* PtIn [P63/mmc], (20-21) surface: DFT-r2SCAN WF 4.30 eV
* triclinic N2 W1 Y1 [#2]: r²SCAN+rVV10 shear modulus 156 GPa, modulus of elasticity 391 GPa
* cubic Cr1 V1 [#221]: DFT-r2SCAN shear modulus 67 GPa, modulus of elasticity 173 GPa
* Y3Ge7 [Cmmm]: DFT-r2SCAN density ρ 6.22 g cm⁻³, signed distance to the hull of all other phases (positive above) 89 meV/atom, cohesive energy per atom 4.48 eV atom⁻¹, density of states at the Fermi level 0.29 per eV per atom
* orthorhombic Ca1 O6 Sc4 [#63]: r²SCAN+rVV10 total magnetic moment per atom 0.00 μB/atom
* cubic BaTiO$_3$: r²SCAN+rVV10 average volume per atom 12.6 Å^3/atom; vs observed: volume = 12.86 Å³/atom (diffraction)
* monoclinic B8 Cu1 P8 Si15 [#5], (100)-oriented surface: DFT-r2SCAN WF 4.91 eV
* Sc4N [Pm-3m], no spin: DFT-r2SCAN density ρ 3.38 g cm⁻³, cohesive energy per atom 4.84 eV atom⁻¹, density of states at the Fermi level 1.718 per eV per atom
* ScHCl2 [P63/mmc]: rev-vdW-DF2 average volume per atom 16.7 Å^3/atom
* Hf3Se5 [P31m]: vdW-DF-cx (remark: the magnetic order is undecided) largest atomic magnetic moment 0.09 μ_B, net magnetization 0.06 T, spin polarization ratio at the Fermi energy (absolute value) 10 %
* orthorhombic Po6 Sm1 Th1 [#38]: r²SCAN+D4 bulk modulus 38 GPa
* tetragonal Ba24 O40 Si7 V1 [#119]: r²SCAN0 computed band-gap energy 3.92 eV
* monoclinic Ga1 Ni6 Zn5 [#10]: DFT-r2SCAN ΔH$_f$ -0.29 eV atom⁻¹
* monoclinic Ge1 S2 [#14]: r²SCAN+rVV10 average volume per atom 24.2 Å^3/atom; vs observed: Ge1 S2 (I-42d): volume = 22.88 Å³/atom (diffraction)
* monoclinic Cd1 O5 Se2 [#15]: DFT-r2SCAN ε$_{STH}$ − ε$_{VBM}$ 1.43 eV, stabilisation energy of the self-trapped hole relative to the delocalised hole 0.50 eV
* MgCr2O4 [Fd-3m], (310) surface: HSE06, as a correction to r²SCAN+rVV10 ionisation energy calculated with HSE06 6.52 eV, electron affinity χ of the lowest-energy surface calculated with HSE06 1.75 eV